Calculations on Ag$_2$CdVS$_2$Te$_2$ [Fmm2] with r2SCAN+rVV10 (remark: doubtful: it includes the strain energy of another functional's geometry) yield a formation enthalpy of -0.40 eV atom⁻¹.
Calculations on Co$_2$NiCu$_3$Sn$_6$ [R-3] with r2SCAN yield a V/N of 17.6 Å^3/atom.
Calculations on Ba$_2$Cu$_3$Se$_5$ [Cmmm] with HSE06 yield a calculated band gap E$_g$ of 0.00 eV.
With PBEsol, we obtain for CdZn3Hg2S5Se [Cm] (+1.2% biaxial strain in the (001) plane) (remark: without LO-TO splitting) a maximum zone-center phonon frequency (no LO-TO splitting) of 312 cm⁻¹.
Calculations on HfZr2TiO8 [P-42m] (-1% biaxial strain in the (100) plane) with HSE06 yield a calculated lowest direct bandgap of 5.155 eV.
With r2SCAN, we obtain for Rb$_2$TiCl$_6$ [P-3m1] an ε(0) of 8.5.
Calculations on Ba$_2$ZrFeO$_6$ [Fm-3m] with PET-OMat-S (machine-learned potential) yield a lowest zone-center optical phonon frequency (negative if imaginary) of 114.8 cm⁻¹.
Calculations on InGaAlP$_3$ [Cm] with DSH yield a calculated band gap E$_g$ of 2.36 eV.
Calculations on CsKZrF$_6$ [P312] (-4.5% biaxial strain in the (10-10) plane, other dimensions held) with r2SCAN (remark: without LO-TO splitting) yield a maximum zone-center phonon frequency (no LO-TO splitting) of 580 cm⁻¹.
Calculations on Ti$_2$Nb$_2$CN$_3$ [Imm2] with OFR2 yield an average DOS within approximately ±0.2 eV of the Fermi level of 0.407 states/eV per atom.
Calculations on OsTeSe [Pmn21] with PBEsol (remark: doubtful: two programs disagree under PBEsol) yield a formation enthalpy of -0.14 eV atom⁻¹.
Calculations on TiSnTaS$_6$ [P3m1] with r2SCAN+D3(BJ) yield a formation enthalpy of -1.12 eV atom⁻¹.
With HSE06, we obtain for Fr$_2$Ga$_2$Bi$_2$O [C2/m] a V/N of 33.8 Å^3/atom.
Calculations on La$_2$AsTe [R-3m] with LDA yield an average DOS within approximately ±0.2 eV of the Fermi level of 0.385 states/eV per atom, a Fermi-surface average of v$_F$ of 6.316 10⁵ m/s, a modulus of rigidity (Hill average) of 39.13 GPa, a VRH Young's modulus of 99.16 GPa, a C$_{11}$ of 121.5 GPa and a C$_{12}$ of 35.63 GPa.
Calculations on TiS3 [Cmcm] with LDA yield a lowest zone-center optical phonon frequency (negative if imaginary) of 56.04 cm⁻¹.
With LDA, we obtain for InGaN2 [I-42d] (+0.5% biaxial strain in the (001) plane) a calculated band gap E$_g$ of 0.39 eV. In experiments on In0.5Ga0.5N (alloy, wurtzite, P63mc), the band gap is 1.75 eV (film, 295 K, optical absorption).
Calculations on SnSSe [I4$_1$md] with PET-MAD-S 1.6 (machine-learned potential) yield a V/N of 25.3 Å^3/atom.
Calculations on ZrTaSn2S8 [C2/m] with HSE06 yield a formation enthalpy of -0.87 eV atom⁻¹.
With r2SCAN, we obtain for Nb$_6$ReAl [Pm-3] a ρ(300 K) of 40.3 μΩ-cm.
With HSE06+D3(BJ), we obtain for Zr$_2$SnPtSe$_8$ [P3m1] (+3% biaxial strain in the (0001) plane) a calculated lowest direct bandgap of 0.887 eV, an E$_{strained}$ − E$_{unstrained}$ of 19.05 meV/atom and a mean biaxial stress (tension positive) of 4.255 GPa.
With HSE06, we obtain for Au (+3% uniaxial strain along [110], other dimensions held) a calculated band gap E$_g$ of 0.00 eV. In experiments on unstrained Au (Fm-3m), the band gap is 0 eV (a metal, no gap).
Calculations on Sc$_6$Sn$_2$O [Fm-3m] with LAK yield a formation enthalpy of -0.99 eV atom⁻¹.
Calculations on CsK$_2$InCl$_4$ [P2/m] with HSE06 yield a V/N of 35.2 Å^3/atom.
With HSE06, we obtain for CaLa$_2$SnO [P4/mmm] an average DOS within approximately ±0.2 eV of the Fermi level of 0.670 states/eV per atom.
With BEEF-vdW, we obtain for CsKPdCl$_4$ [Pmmm] a modulus of rigidity (Hill average) of 5.91 GPa, a VRH Young's modulus of 15.09 GPa, a Hill-averaged Poisson ratio of 0.276, a longitudinal wave speed c$_L$ in a polycrystal of 2.615 km s⁻¹ and a S-wave velocity of the polycrystalline material of 1.454 km s⁻¹.
Calculations on Y$_2$Ag$_2$TeSe$_3$ [Cm] with HSE06 yield a calculated band gap E$_g$ of 1.56 eV.
Calculations on Cd$_2$ZnSe$_3$ [Imm2] with HSE06 yield a calculated lowest direct bandgap of 1.696 eV. In the lab, Cd2ZnSe3 (alloy, P63mc) shows a band gap of 1.99 eV (295 K, photoluminescence).
With PBEsol, we obtain for Pb$_3$CdSnTe$_5$ [R3m] (remark: doubtful: the gap is so narrow that the bands may be inverted) an effective mass of electrons of 0.12 m_e.
Calculations on Hf$_4$O$_2$AsTe [P-6m2] with PBEsol yield a C$_{33}$ of 257.9 GPa, a C$_{44}$ of 42.19 GPa, a Hill-averaged Poisson ratio of 0.366, a longitudinal wave speed c$_L$ in a polycrystal of 4.099 km s⁻¹, a S-wave velocity of the polycrystalline material of 1.884 km s⁻¹ and a Debye characteristic temperature from elastic data of 250.5 K.
With MS-PBEl, we obtain for VPdNi2Ge2 [P4mm] (at 5 GPa) a V/N of 12.8 Å^3/atom.
Calculations on Cu$_2$AlGa$_3$O$_8$ [R-3m] with r2SCAN yield a formation enthalpy of -1.85 eV atom⁻¹.
Calculations on TiPtPdZn [I-4m2] (on the lattice of ScPtPdZn) with r2SCAN (remark: doubtful: two programs disagree under PBEsol) yield a bare c-axis plasma frequency ω$_p$,c of 2.152 eV and a c-axis resistivity–mean free path product of 30.59 10⁻¹⁶ Ω m².